{"formula": "Mn3Sn", "sg": "P63/mmc", "case": "(0001) surface, 6.4 Å film", "xc": "GGA-PBE", "net magnetic moment μ [μ_B/atom]": 1.50}
{"formula": "SnGe₂SiO₈", "sg": "Pmmm", "xc": "r²SCAN", "remark": "doubtful: it includes the strain energy of another functional's geometry", "mixing energy relative to Ge₃SiO₈ and Sn₃SiO₈ in the Pmmm structure [meV/atom]": 65.29}
{"formula": "L12 NbIr₃", "case": "(111) slab, 6.8 Å thick film", "xc": "GGA-PBE", "mean nearest-neighbour (NN) spacing [Å]": 2.706, "vertical distance between the film's topmost and bottommost nuclei [Å]": 4.423, "shortest nearest-neighbor distance [Å]": 2.691}
{"formula": "W2Se3Te", "sg": "C2/m", "case": "sheet, 1 layer", "xc": "HSE06@PBE", "computed minimum direct band gap [eV]": 1.991}
{"formula": "BiTeCl (bismuth tellurochloride)", "sg": "P6₃mc", "case": "Bi_Te⁰, -1% biaxial strain in the (0001) plane of the ordered structure, 24-atom supercell", "xc": "HSE", "computed maximum gap around the Fermi energy [eV]": 1.508, "computed highest occupied to lowest unoccupied eigenvalue gap [eV]": 0.000, "expt.": "BiTeCl (P63mc): band gap 0.77 eV (an absorption edge that doping may raise slightly, at 5 K, by infrared transmission, on thin flakes)"}
{"formula": "CaSO4", "sg": "F-43m", "case": "(110) surface, 9.0 Å film", "xc": "SevenNet-l3i5 (machine-learned potential)", "surface formation energy [J/m2]": 0.42}
{"formula": "tausonite (STO)", "case": "v_O⁰, 35 atoms per supercell", "xc": "r²SCAN", "computed maximum gap around the Fermi energy [eV]": 2.660, "computed highest occupied to lowest unoccupied eigenvalue gap [eV]": 0.000, "expt.": "undoped SrTiO3 (perovskite, Pm-3m): band gap 3.25 eV (ellipsometry)"}
{"formula": "NbMoCSi", "sg": "P3m1", "case": "B_C, x_B = 11.1%", "xc": "r²SCAN", "unit-cell edge length a [Å]": 3.005, "lattice parameter c [Å]": 6.789, "average distance from the dopant site to its 6 nearest neighbors [Å]": 2.278, "relative variation of the volume per atom [%]": 0.470}
{"formula": "NbS₂ (niobium disulfide)", "sg": "R3̄m", "case": "2D sheet, 4-layer slab", "xc": "DFT-LDA", "work function Φ [eV]": 5.59}
{"formula": "NiCu₂", "case": "(010)-oriented slab, thickness of about 11 Å, with substitution of the outermost Cu by Ag", "xc": "DFT-LDA", "work function Φ [eV]": 5.08}
{"formula": "Li₄Ag₂ZnGe", "sg": "R3m", "case": "Al_Ge, substituted fraction x = 1/4", "xc": "GGA-PBEsol", "remark": "doubtful", "energy of substitution [eV]": 0.32}
{"formula": "Cu3Au-type HfRh₃", "xc": "GGA-PBEsol", "DOS within ~0.2 eV of EF [states/eV per atom]": 0.893, "mean Fermi speed [10⁵ m/s]": 4.281}
{"formula": "Fe2P-type Pt₂Ge", "sg": "P6̄2m", "xc": "DFT-LDA", "density ρ [g cm⁻³]": 17.07, "mean nearest-neighbour (NN) spacing [Å]": 2.472, "unit-cell edge length a [Å]": 6.730, "lattice parameter c [Å]": 3.442, "average distance from Pt to its 4 nearest neighbors [Å]": 2.589, "expt.": "a = 6.683, c = 3.527 Å (Fe2P type)"}
{"formula": "In5AlP2As4", "sg": "Pm", "xc": "r²SCAN", "unit-cell edge length a [Å]": 7.313, "cell length b [Å]": 4.211, "lattice parameter c [Å]": 10.33}
{"formula": "InGaSe2", "sg": "Cm", "xc": "PBE+D3(BJ)", "avg. interlayer spacing [Å]": 8.153}
{"formula": "CuPt-ordered InGaAs₂", "case": "(112̄0) slab, 6.2 Å thick film", "xc": "GGA-PBEsol", "computed electronic band gap [eV]": 0.28, "expt.": "bulk Ga0.5In0.5As (alloy, F-43m): band gap 0.75 eV"}
{"formula": "Pt₃SSe₅", "case": "2D sheet", "xc": "HSE", "remark": "doubtful", "IP [eV]": 6.15}
{"formula": "MgAl₅", "sg": "C2/m", "case": "(010) slab, 7.3 Å thick film", "xc": "MEAM (force field)", "surface formation energy [J/m2]": 0.79}
{"formula": "Nb₃CN₂", "sg": "I4/mmm", "case": "Ta_Nb (next to 1 C and 5 N), x_Ta = 16.7%", "xc": "GGA-PBEsol", "remark": "doubtful", "DOS within ~0.4 eV of EF [states/eV per atom]": 0.462}
{"formula": "Ge3Si5", "sg": "C2/c", "case": "neutral Ge vacancy (next to 1 Ge and 3 Si), 32-atom cell, Si-rich", "xc": "GGA-PBE", "formation enthalpy [eV]": 3.32}
{"formula": "NaTiAsCl", "sg": "R3m", "case": "(112̄0) slab, 7.0 Å thick film", "xc": "DFT-LDA", "surface formation energy [J/m2]": 0.39}
{"formula": "Mo₃B", "sg": "Cmcm", "case": "N_B, substituted fraction x = 1/6", "xc": "r²SCAN", "DOS within ~0.4 eV of EF [states/eV per atom]": 0.611}
{"formula": "In₆P₅As", "sg": "Cm", "case": "(010) slab, 6.3 Å thick film", "xc": "PET-MAD-S 1.6 (machine-learned potential)", "surface formation energy [J/m2]": 0.77}
{"formula": "Hf₂Ti₂N₄BrCl₃", "sg": "Pm", "xc": "optB88-vdW", "remark": "doubtful", "orientationally averaged effective hole mass (harmonic average) [mₑ]": 0.511}